DFT results

Sr2ZrRuO6 (space group P4/mmm, tetragonal) was studied in SevenNet-0 (machine-learned potential), where its min. optical phonon freq. at Γ (imag. as negative) equals -145.2 cm⁻¹.
Within PET-OMat-S (machine-learned potential), PdCrO2 (space group C2/m, monoclinic) (+2% biaxial strain parallel to (001)) (remark: doubtful) is found to have a volume per atom of 12.2 A^3/atom.
CdZnTe2 (space group P3m1, trigonal) was studied in PBE+D3, where its volume per atom equals 31.8 A^3/atom.
Cu2In2S3Se (space group C2) (+0.5% uniaxial strain along [010]) was studied in DFT-PBEsol, where its strain energy equals 0.073 meV/atom and its uniaxial stress (+ tensile, − compressive) equals 0.212 GPa.
rhombohedral perovskite cesium germanium iodide (-1% biaxial strain parallel to (11-20)) was studied in MACE-MPA-0 (machine-learned potential), where its strain energy equals 0.603 meV/atom and its ⟨σ∥⟩ (tension positive) equals -0.211 GPa.
As measured, unstrained Sn (β-Sn, I41/amd) has a highest zone-centre phonon of 132.5 cm⁻¹ (Γ5 mode, neutron scattering). Within PET-MAD-S 1.6 (machine-learned potential), β-Sn (space group I41/amd) (+2% biaxial strain in the (001) plane, other dimensions held) (remark: without LO-TO splitting) is found to have a highest phonon wavenumber at q = 0 (without LO–TO splitting) of 100 cm⁻¹.
Within DFT-PBE, CuAl3 (space group R-3m, rhombohedral) (+0.5% biaxial strain parallel to (11-20)) is found to have a cell parameter along the c axis of 26.28 Å, a ρ of 3.942 g/cm^3, a nearest-neighbor distance averaged over all atoms of 2.664 Å, a shortest Cu–neighbor distance in the first coordination shell of 2.613 Å and a longest Cu bond length in the first coordination shell of 2.840 Å.
Within PBE+U, Li4Cr3Ni3O12 (space group F222, orthorhombic) is found to have an E_f of -1.75 eV atom⁻¹.
Within PET-OMat-S (machine-learned potential), ZrTa2N3 (space group C2/m, monoclinic) (+1.5% [001] uniaxial strain, lateral dimensions fixed) is found to have a strain energy of 3.161 meV/atom and a uniaxial stress (+ tensile, − compressive) of 5.877 GPa.
In experiments on unstrained TiO2 (anatase, I41/amd), the hole mass is 0.8 m_e (298 K). Within PBE+D3(BJ)-ATM, rutile titanium dioxide (space group P42/mnm, tetragonal) (-2.4% [001] uniaxial strain, lateral dimensions fixed) is found to have a reciprocal of the direction-averaged inverse hole effective mass of 4.395 m_e, a strain energy of 9.543 meV/atom and a uniaxial stress (+ tensile, − compressive) of -12.46 GPa.
PbHgSe2 (space group P-4m2, tetragonal) (constrained to the CdHgSe2 lattice) was studied in DFT-PBEsol, where its nearest-neighbor distance averaged over all atoms equals 2.591 Å and its average Pb-site bond length (4 nearest neighbors) equals 2.763 Å.
Within DFT-PBE, PbGe (space group R-3m, rhombohedral) is found to have a volume per atom of 28.7 A^3/atom.
Within DFT (LDA), Ni3Cu3Sn2 (space group P-6m2, hexagonal) (sheared by +4.5% between the [11-20] and [1-100] axes) is found to have a mean density of states in a window of roughly ±0.2 eV centred on EF of 0.511 states/eV per atom, a strain energy of 4.181 meV/atom and a shearing stress of 2.392 GPa.
Experimentally, SrRuO3 (Pnma) at ambient pressure has a volume of 12.08 Å³/atom (diffraction). Within DFT-PBEsol, cubic SrRuO3 (space group Pm-3m) (at 5 GPa) is found to have a volume per atom of 11.6 A^3/atom.
Within DFT (r2SCAN), BaTi3O6 (space group P4/mmm) is found to have a magnetization M of 0.19 μB/atom.
Within MACE-MPA-0 (machine-learned potential), TiLuSc2O6 (space group R32, rhombohedral) (remark: without LO-TO splitting) is found to have a highest phonon wavenumber at q = 0 (without LO–TO splitting) of 652 cm⁻¹.
Within PET-OMAD-S (machine-learned potential), NbSiC2 (space group P3m1, trigonal) is found to have a volume per atom of 12.2 A^3/atom.
HfNbGe2Si2 (space group C2, monoclinic) was studied in MACE-MPA-0 (machine-learned potential), where its modulus of rigidity (Hill average) equals 102.7 GPa and its VRH-averaged elastic modulus E equals 256.0 GPa.
Within DFT (LDA), WMo3S8 (space group Imm2, orthorhombic) (remark: without LO-TO splitting) is found to have a highest phonon wavenumber at q = 0 (without LO–TO splitting) of 474 cm⁻¹.
Zn5Ge3O8 (space group Cm) (at 1 GPa) was studied in DFT (LDA), where its me* equals 0.21 m_e.
Ca3SeTe2 (space group P-6m2, hexagonal) was studied in rev-vdW-DF2, where its E_f equals -1.77 eV atom⁻¹.
As measured, unstrained TlTe (body-centred tetragonal, I4/mcm) has a = 12.95, c = 6.175 Å. As measured, unstrained TlTe (tetragonal, I4/mcm) has a density of 8.42 g/cm³. TlTe (thallium monotelluride) (space group I4/mcm, tetragonal) (-2% biaxial strain parallel to (100)) was studied in DFT-PBE, where its cell parameter along the c axis equals 6.076 Å, its ρ equals 8.194 g/cm^3, its nearest-neighbor distance averaged over all atoms equals 3.273 Å, its shortest Tl–neighbor distance in the first coordination shell equals 3.481 Å, its longest Tl bond length in the first coordination shell equals 3.916 Å and its strain component in the direction normal to (100) equals 2.360 %.
Sc3AlN4 (space group P2/c, monoclinic) was studied in RPBE (remark: doubtful: it includes the strain energy of another functional's geometry), where its E_f equals -1.69 eV atom⁻¹.
Within DFT-PBE, SnSi5 (space group I-4m2, tetragonal) (-2.4% [100] uniaxial strain) is found to have a calculated lowest direct band-gap energy E_dir of 0.259 eV.
When unstrained SiC (6-layer polytype, P63mc) is measured, the volume is 10.36 Å³/atom (diffraction). 6H-silicon carbide (space group P63mc, hexagonal) (+1.5% biaxial strain parallel to (0001)) was studied in GFN1-xTB (tight binding), where its volume per atom equals 11.6 A^3/atom.
Within DFT (r2SCAN), Ba5Mn2BiO10 (space group I4/mmm, tetragonal) is found to have a magnetization M of 0.39 μB/atom.
Within revTPSS, NiSbS4 (space group P2/m, monoclinic) is found to have a mean density of states in a window of roughly ±0.2 eV centred on EF of 0.484 states/eV per atom.
W2Mo2S5Se3 (space group P3m1, trigonal) (+1.2% biaxial strain parallel to (0001)) was studied in hybrid DFT (HSE06), where its calculated bandgap equals 0.49 eV.
Mn3Fe3Ni2 (space group P4mm, tetragonal) was studied in MEAM (force field), where its modulus of rigidity (Hill average) equals 50.72 GPa, its VRH-averaged elastic modulus E equals 137.5 GPa, its C11 equals 195.9 GPa, its C12 equals 156.5 GPa, its C13 equals 123.2 GPa and its C33 equals 224.0 GPa.
Li2AgSb (space group Cmcm, orthorhombic) was studied in HSE06@PBE, where its calculated lowest direct band-gap energy E_dir equals 0.578 eV.
Ba2SnPbO6 (space group P4/mmm, tetragonal) was studied in DFT-PBEsol (remark: doubtful), where its mean density of states in a window of roughly ±0.2 eV centred on EF equals 0.056 states/eV per atom.
BaSrHf2O6 (space group P4/mmm, tetragonal) was studied in vdW-DF-cx, where its calculated lowest direct band-gap energy E_dir equals 3.857 eV.